First-principles data

Q: What does BLYP give for IrPt (P-6m2, no. 187)?
A: The mean density of states in a window of roughly ±0.2 eV centred on E$_F$ is 1.683 states/eV per atom, the mean Fermi speed is 3.386 10⁵ m/s, the directionally averaged bare plasma frequency is 7.208 eV, the basal-plane Drude plasma energy ħω_p is 7.222 eV, the intraband plasma frequency ω$_p$ (E ∥ c) is 7.181 eV and the mean ρ$_0$ × λ over crystal directions is 4.585 10⁻¹⁶ Ω m².

Q: What does vdW-DF-cx give for TaWC (P3m1, no. 156)?
A: The mean density of states in a window of roughly ±0.2 eV centred on E$_F$ is 0.332 states/eV per atom and the mean Fermi speed is 6.712 10⁵ m/s.

Task: estimate the r2SCAN result for LaAlGe (I41md) (at 1.5 GPa) (remark: doubtful).
Answer: mean density of states in a window of roughly ±0.2 eV centred on E$_F$ 0.171 states/eV per atom

Q: What does WC give for TiNbCu$_2$ (P-6m2, no. 187)?
A: The mean density of states in a window of roughly ±0.2 eV centred on E$_F$ is 1.046 states/eV per atom.

Q: What does PBEsol give for D022 TiAl3 (I4/mmm) (at 6 GPa)?
A: The mean density of states in a window of roughly ±0.2 eV centred on E$_F$ is 0.413 states/eV per atom, the mean Fermi speed is 4.741 10⁵ m/s, the directionally averaged bare plasma frequency is 4.343 eV, the basal-plane Drude plasma energy ħω_p is 4.463 eV, the intraband plasma frequency ω$_p$ (E ∥ c) is 4.095 eV and the mean ρ$_0$ × λ over crystal directions is 14.01 10⁻¹⁶ Ω m².

Q: What does r2SCAN give for Li (Im-3m, no. 229) (under 0.5 GPa)?
A: The mean density of states in a window of roughly ±0.2 eV centred on E$_F$ is 0.433 states/eV per atom, the mean Fermi speed is 9.289 10⁵ m/s, the directionally averaged bare plasma frequency is 7.044 eV and the mean ρ$_0$ × λ over crystal directions is 9.440 10⁻¹⁶ Ω m².
As measured, Li (Im-3m) at ambient pressure has a plasma energy of 6.4 eV (by fitting optical data).

Task: estimate the r2SCAN result for CsCl-type SbIn (Pm-3m, no. 221).
Answer: mean density of states in a window of roughly ±0.2 eV centred on E$_F$ 0.547 states/eV per atom, mean Fermi speed 11.73 10⁵ m/s, directionally averaged bare plasma frequency 9.884 eV and mean ρ$_0$ × λ over crystal directions 6.885 10⁻¹⁶ Ω m²

Task: estimate the r2SCAN result for TiAl3-type NbGa$_3$.
Answer: mean density of states in a window of roughly ±0.2 eV centred on E$_F$ 0.132 states/eV per atom

Task: estimate the PBEsol result for TiPd$_2$Al (Fm-3m, no. 225) (constrained to the ZrPd$_2$Al lattice).
Answer: mean density of states in a window of roughly ±0.2 eV centred on E$_F$ 0.909 states/eV per atom and mean Fermi speed 2.899 10⁵ m/s

Q: What does PBE give for CoTe (P6$_3$/mmc, no. 194) (remark: doubtful)?
A: The mean density of states in a window of roughly ±0.2 eV centred on E$_F$ is 0.955 states/eV per atom.

Task: estimate the PBE result for Cu (Fm-3m, no. 225).
Answer: mean density of states in a window of roughly ±0.2 eV centred on E$_F$ 0.309 states/eV per atom and mean Fermi speed 10.78 10⁵ m/s

Q: What does PBEsol give for gamma-TiAl (P4/mmm)?
A: The mean density of states in a window of roughly ±0.2 eV centred on E$_F$ is 0.896 states/eV per atom, the mean Fermi speed is 3.742 10⁵ m/s, the directionally averaged bare plasma frequency is 4.933 eV, the basal-plane Drude plasma energy ħω_p is 5.103 eV, the intraband plasma frequency ω$_p$ (E ∥ c) is 4.573 eV and the mean ρ$_0$ × λ over crystal directions is 8.627 10⁻¹⁶ Ω m².

Q: What does rSCAN give for Nb$_2$BAs (P6$_3$/mmc, no. 194)?
A: The mean density of states in a window of roughly ±0.2 eV centred on E$_F$ is 0.277 states/eV per atom.

Q: What does PBE+D3(BJ) give for fcc Ag (-2% isotropic strain within the (001) plane)?
A: The mean density of states in a window of roughly ±0.2 eV centred on E$_F$ is 0.262 states/eV per atom, the mean Fermi speed is 14.22 10⁵ m/s, the directionally averaged bare plasma frequency is 9.242 eV, the basal-plane Drude plasma energy ħω_p is 9.239 eV, the intraband plasma frequency ω$_p$ (E ∥ c) is 9.250 eV and the mean ρ$_0$ × λ over crystal directions is 8.378 10⁻¹⁶ Ω m².
Measurements on unstrained Ag (Fm-3m) find a plasma energy of 9.2 eV (Drude plasma energy), a plasma energy of 9.2 eV (Drude fit with constant interband permittivity) and a plasma energy of 9 eV (approximate, Drude plasma energy).

Q: What does PBEsol give for TiNbN$_2$ (P-6m2, no. 187)?
A: The mean density of states in a window of roughly ±0.2 eV centred on E$_F$ is 0.601 states/eV per atom, the mean Fermi speed is 2.517 10⁵ m/s, the Hill shear modulus is 188.4 GPa, the Young's modulus (Voigt–Reuss–Hill average) is 468.4 GPa, the elastic stiffness constant C$_{11}$ is 558.8 GPa and the elastic stiffness constant C$_{12}$ is 185.6 GPa.

Q: What does PBEsol give for B2 CoAl (Pm-3m, no. 221) (+2% uniaxial deformation along [001], cell otherwise fixed)?
A: The mean density of states in a window of roughly ±0.2 eV centred on E$_F$ is 0.427 states/eV per atom, the directionally averaged bare plasma frequency is 3.995 eV, the basal-plane Drude plasma energy ħω_p is 3.898 eV, the intraband plasma frequency ω$_p$ (E ∥ c) is 4.183 eV, the mean ρ$_0$ × λ over crystal directions is 16.74 10⁻¹⁶ Ω m² and the ρ$_{0λ}$ within the basal plane is 18.56 10⁻¹⁶ Ω m².